Simulation summary

r2SCAN predicts that As in Cmce has a calculated band gap of 0.0 eV. Experimentally, it has a band gap of 0.3 eV (black arsenic, direct, bulk). PBE gives Ge5C3 in P-43m (-1% uniaxial strain along [001]) (remark: without LO-TO splitting) an ω_max(Γ) of 598 cm-1. optB88-vdW predicts that cubic CuCd in #221 (+1% biaxial strain in the (001) plane) has a softest optical mode frequency at q = 0 (negative if unstable) of 144.3 cm-1. r2SCAN predicts that monoclinic SnSiO4 in #4 (remark: doubtful: it includes the strain energy of another functional's geometry) has an E_f of -2.2 eV/atom. PET-OMAD-S+D3(BJ) (machine-learned potential) gives hexagonal Li3As in #191 an atomic volume of 20 A^3/atom. Experiment gives Li3As (P63/mmc) a volume of 16.27 Å³/atom (diffraction). r2SCAN predicts that trigonal GaAlNSb in #156 has a density of 5.064 g/cm3, an average distance from each atom to its closest neighbor of 2.117 angstrom, a lattice parameter along the a axis of 3.695 angstrom, a unit-cell parameter c of 6.446 angstrom and an average nearest-neighbor distance at the 4-coordinate Sb site of 2.599 angstrom. PET-OMat-S (machine-learned potential) gives kesterite Cu2NiSnSe4 (+1% biaxial strain in the (110) plane) an atomic volume of 23 A^3/atom. HSEsol gives fluorite PrO2 in Fm-3m (at 4 GPa) a calculated band gap of 0.0 eV. Experiment gives PrO2 (fluorite, Fm-3m) at ambient pressure a band gap of 2.0 eV (powder, diffuse reflectance). rVV10 gives hexagonal ReTe2 in #194 an atomic volume of 27 A^3/atom. WC predicts that rhombohedral Tl3AsS3 in #160 (+2.25% shear strain between [0001] and [11-20]) has a conduction-band effective mass of 0.30 m_0. LDA gives PtS2 in P-3m1 a softest optical mode frequency at q = 0 (negative if unstable) of 293.0 cm-1. LDA gives In2GaAlSe6 in P-6m2 an atomic volume of 24 A^3/atom. PET-OMAD-S (machine-learned potential) gives Hf4C3N in Cmmm (-1.5% uniaxial strain along [100]) an atomic volume of 12 A^3/atom. PBEsol gives a sheet of SnSe2 (+1.5% biaxial strain in its plane) an average distance from each atom to its closest neighbor of 2.722 angstrom, a thickness between the outermost atoms of 3.135 angstrom, a shortest Sn–neighbor distance in the first coordination shell of 2.722 angstrom and a largest Sn–ligand distance in the first coordination shell of 2.722 angstrom. CHGNet 0.3.0 (machine-learned potential) predicts that hexagonal K5AuAs2 in #194 has an atomic volume of 35 A^3/atom. In the lab, it shows a volume of 34.15 Å³/atom (diffraction). optB88-vdW gives orthorhombic MnFePd3Pt3 in #38 (on the lattice of MnFePd3Ni3) a mean density of states in a window of roughly ±0.2 eV centred on E_F of 0.716 states/eV per atom, a spin polarization ratio near the Fermi energy of -5.59 % and a maximum spin magnetic moment on a single atom of 3.434 Bohr magnetons. rev-vdW-DF2 gives tetragonal ZrS in #129 a mean density of states in a window of roughly ±0.2 eV centred on E_F of 0.680 states/eV per atom. r2SCAN predicts that an ultrathin sheet of WVS4 (+2.4% biaxial strain in its plane) (remark: without LO-TO splitting) has an ω_max(Γ) of 402 cm-1. PBEsol gives orthorhombic SnHfO4 in #65 (remark: without LO-TO splitting) an ω_max(Γ) of 762 cm-1. MACE-MPA-0+D3(BJ) (machine-learned potential) predicts that rhombohedral YBiTe3 in #160 (-0.8% biaxial strain in the (0001) plane) has a ΔE vs. the undeformed cell of 0.837 meV per atom and an average in-plane stress (σ_xx + σ_yy)/2 (tensile > 0) of -0.510 GPa. LDA gives trigonal WSnTe4 in #156 (at 3 GPa) (remark: doubtful: the result may have an error that comes from the set-up or the analysis) a mean density of states in a window of roughly ±0.2 eV centred on E_F of 0.559 states/eV per atom. PET-OMAD-S (machine-learned potential) gives rhombohedral Sc4AlN5 in #166 (-1.2% biaxial strain in the (0001) plane) an atomic volume of 10 A^3/atom. PET-OMAD-S (machine-learned potential) predicts that hexagonal Pd2SeTe in #187 (+2% biaxial strain in the (11-20) plane) has a ΔE vs. the undeformed cell of 4.000 meV per atom and an average in-plane stress (σ_xx + σ_yy)/2 (tensile > 0) of 1.587 GPa. PBEsol predicts that WMo6 in Fmmm (+0.75% biaxial strain in the (001) plane) has a mean density of states in a window of roughly ±0.2 eV centred on E_F of 0.567 states/eV per atom, a ΔE vs. the undeformed cell of 2.298 meV per atom and an average in-plane stress (σ_xx + σ_yy)/2 (tensile > 0) of 3.419 GPa.